We ran hybrid DFT (HSE06) on SrCaO2 (#166) and found that its calculated electronic band gap is 4.93 eV. We ran hybrid DFT (HSE06) on SrAg2Pd (Cmcm) and found that its calculated electronic band gap is 0.00 eV. We ran HISS on SrNiPt3S5O3 (#8) and found that its calculated electronic band gap is 1.81 eV. We ran DFT (r2SCAN) on Ta4AlW5 (P4/mmm) and found that its calculated electronic band gap is 0.00 eV. We ran DFT (PBEsol) on CoCu3 (#221) (collinear uudd ordering) and found that its calculated electronic band gap is 0.00 eV. We ran r²SCAN+SOC on BaIn6Al2 (P4/mmm) and found that its calculated electronic band gap is 0.00 eV. We ran PBEsol+SOC on Np2Ni2In (#127) (+1.2% uniaxial deformation along [110]) (remark: not the ground state) and found that its calculated electronic band gap is 0.00 eV. We ran hybrid DFT (HSE06) on Bi4SeS2 (#166) and found that its calculated electronic band gap is 0.00 eV. When Pu2Pt2Sn (P4/mbm) is calculated with hybrid DFT (HSE06), the calculated electronic band gap is 0.00 eV. When gold trichloride (AuCl3) (#14) (ε = -1.5% along [100], all other strain components zero) is calculated with GAM, the calculated electronic band gap is 1.33 eV. When MgMnSe2 (#115) is calculated with GW (G0W0@HSE06), the calculated electronic band gap is 3.09 eV. When LaZnSi2 (P21/m) (+1.5% uniaxial strain along [100]) is calculated with hybrid DFT (HSE06), the calculated electronic band gap is 0.00 eV. When BaSr2AlO4F (I4/mcm) is calculated with hybrid DFT (HSE06), the calculated electronic band gap is 6.12 eV. When HfZrVTe6 (Cm) (spins ferromagnetic) is calculated with rVV10, the calculated electronic band gap is 0.00 eV. When V4Mo (#166) is calculated with hybrid DFT (HSE06), the calculated electronic band gap is 0.00 eV. When HfRe2S3Se2Te (Cm) (-2.4% biaxial strain in the (001) plane, other dimensions held) is calculated with PBE0 (remark: doubtful: the step to a band edge, which was taken from another method's bands, may not hold here), the calculated electronic band gap is 1.68 eV. When ScB6As7 (#146) is calculated with DFT (r2SCAN), the calculated electronic band gap is 1.28 eV. When RhCoRu2Ni2 (#8) is calculated with hybrid DFT (HSE06), the calculated electronic band gap is 0.00 eV. When AgAl3In2Se8 (P-4) is calculated with hybrid DFT (HSE06), the calculated electronic band gap is 1.67 eV. We ran hybrid DFT (HSE06) on Cr2OSeBr2 (#59) (pressurized to 1 GPa) and found that its calculated electronic band gap is 1.20 eV. When CaInI3 (R3m) is calculated with DFT (r2SCAN), the calculated electronic band gap is 3.74 eV. When LiCaLuF6 (#143) (+1.6% uniaxial deformation along [1-100]) is calculated with RS-DDH, the calculated electronic band gap is 12.42 eV. When CoNiAgCu (#25) is calculated with DFT (r2SCAN), the calculated electronic band gap is 0.00 eV. When Sc4GeTe3 (#221) is calculated with hybrid DFT (HSE06), the calculated electronic band gap is 0.00 eV. We ran hybrid DFT (HSE06) on CaMg6Lu (#187) and found that its calculated electronic band gap is 0.00 eV. We ran hybrid DFT (HSE06) on MgHg3Se4 (Pc) (+2% uniaxial strain along [001], other dimensions held) and found that its calculated electronic band gap is 0.54 eV. We ran optB88-vdW on Nb2Mo3Se10 (#8) and found that its calculated electronic band gap is 0.00 eV. When K4CuAgSbBi (Cm) (+1.5% uniaxial strain along [001], other dimensions held) is calculated with EV93, the calculated electronic band gap is 1.28 eV. We ran vdW-DF-cx on AlGaNAs (#25) and found that its calculated electronic band gap is 0.00 eV. We ran HSE06+D3 on neon (Ne) (#225) and found that its calculated electronic band gap is 14.65 eV. Experimentally, Ne (Fm-3m) has a band gap of 21.58 eV (at an unstated temperature, by optical transmission, on a film). When C4H4Cl2 (#2) is calculated with r²SCAN+D4, the calculated electronic band gap is 2.88 eV. We ran BEEF-vdW on Sr2AlNbO6 (Fm-3m) (+0.75% biaxial strain in the (111) plane) and found that its calculated electronic band gap is 3.12 eV.